{"compound": "Fe3Ge", "space_group": "Pm-3m", "lab value": "ordered moment 2.2 μB (for Fe, by magnetisation measurements)", "method": "DFT (r2SCAN)", "electronic density of states near the Fermi level (within about 0.4 eV) [states/eV per atom]": 0.539, "spin polarisation in the vicinity of the Fermi level [%]": -4.32, "maximum local spin moment [μ_B]": 2.543}
{"compound": "TaPtS₂Se₂", "space_group": "P3m1, #156", "method": "hybrid DFT (HSE06)", "electronic density of states near the Fermi level (within about 0.4 eV) [states/eV per atom]": 0.237}
{"compound": "AgInSe2", "space_group": "R-3m", "method": "DFT (r2SCAN)", "electronic density of states near the Fermi level (within about 0.4 eV) [states/eV per atom]": 0.281}
{"compound": "Nb₃Fe₇CoAl", "space_group": "P3m1, #156", "system": "Va_Nb⁰ (next to 3 Al, 3 Co, 9 Fe and 1 Nb), 36-atom cell", "method": "DFT (r2SCAN)", "remark": "not the ground state", "electronic density of states near the Fermi level (within about 0.4 eV) [states/eV per atom]": 0.822, "spin polarisation in the vicinity of the Fermi level [%]": 8.39, "net spin magnetisation per cell [μ_B]": 48.94, "maximum local spin moment [μ_B]": 2.679}